Simulation summary

compound, symmetry, system, theory, magnetic moment [μB per atom], experimental value
Li14Mn2O9, P-3, "+3% biaxial strain in the (0001) plane, other dimensions held", PBEsol+U, 0.40, -
CeIrSn3, I4mm, -, HISS, 0.20, -
MoTaSeTe3, P3m1, -, LDA, 0.00, -
L12 PuAl3, -, -, r²SCAN, 0.00, -
Li2MnCl4, I-42m, spins up-up-down, MS0, 0.24, -
double perovskite Ba2FeMoO6, Fm-3m, -0.8% biaxial strain in the (110) plane, SOGGA, 0.40, "unstrained Ba2FeMoO6 (Fm-3m): saturation moment per atom = 0.372 μB (polycrystal, 10 K, SQUID magnetometry)"
MgTaCo4Ga2, P4/mmm, +2.25% uniaxial strain along [110], optB88-vdW, 0.12, -
Fe3CoS6, R-3, -, PBEsol+SOC, 0.26, -
O, P4_2/mnm, -, r2SCAN+SOC, 1.00, -
TiNi7, P-6m2, -, PBEsol+SOC, 0.14, -
Ag2MnSiS4, I-42m, spins parallel, r²SCAN, 0.62, -
ReMo3S7Se, P3m1, -, r2SCAN+D3(BJ), 0.06, -